First-principles data

| crystal | space group | case | functional | remark | result | experiment |
|---|---|---|---|---|---|---|
| BiSb5Se9 | - | 2D form, ε_yy = +2.4%, other strain components zero, y in-plane and ⊥ shortest lattice vector | HSE06@PBE | - | ionization potential 5.71 eV | - |
| c-S2Ti | - | under biaxial strain of +2.25% in the (001) plane | PET-OMAD-S+D3(BJ) (machine-learned potential) | - | volume per atom 17.7 A^3/atom | unstrained S2Ti (C2/m): volume 39.12 Å³/atom (diffraction) |
| ordered Mg0.25Hg0.75S | Pm | - | vdW-DF-C09 | doubtful: it includes the strain energy of another functional's geometry | formation energy -0.75 eV per atom | - |
| NbO8Ta2Ti | Pmmm | - | PBE | - | formation energy -2.71 eV per atom | - |